{"compound": "RbLuO2", "space_group": "R-3m, no. 166", "method": "r²SCAN", "high-frequency dielectric constant ε_∞ (r2SCAN)": 3.55}
{"compound": "Sn2SeI2", "space_group": "R-3m, no. 166", "method": "r²SCAN", "high-frequency dielectric constant ε_∞ (r2SCAN)": 10.38}
{"compound": "FrHBr2", "space_group": "C2/m, no. 12", "method": "r²SCAN", "high-frequency dielectric constant ε_∞ (r2SCAN)": 2.87}
{"compound": "rhombohedral Ba2BiTaO6", "method": "r²SCAN", "high-frequency dielectric constant ε_∞ (r2SCAN)": 5.14}
{"compound": "CaHF", "space_group": "Pnma", "method": "r²SCAN", "high-frequency dielectric constant ε_∞ (r2SCAN)": 3.03}
{"compound": "LaThTaO6", "space_group": "P321", "method": "r²SCAN", "high-frequency dielectric constant ε_∞ (r2SCAN)": 4.30}
{"compound": "CsTl3I4", "space_group": "Cmmm", "method": "r²SCAN", "high-frequency dielectric constant ε_∞ (r2SCAN)": 4.50}
{"compound": "RbCdSb", "space_group": "P63/mmc", "method": "r²SCAN", "high-frequency dielectric constant ε_∞ (r2SCAN)": 11.33}
{"compound": "NbI2Cl3", "space_group": "Pmn2_1, no. 31", "method": "r²SCAN", "high-frequency dielectric constant ε_∞ (r2SCAN)": 4.13}
{"compound": "spinel ZnGa2O4", "space_group": "Fd-3m", "experiment": "electronic permittivity 3.78 (single crystal, infrared ellipsometry)", "method": "r²SCAN", "high-frequency dielectric constant ε_∞ (r2SCAN)": 3.85}
{"compound": "RbLi2AsS4", "space_group": "I-42m, no. 121", "method": "r²SCAN", "high-frequency dielectric constant ε_∞ (r2SCAN)": 3.98}
{"compound": "orthorhombic lanthanum gallate", "method": "r²SCAN", "high-frequency dielectric constant ε_∞ (r2SCAN)": 4.63}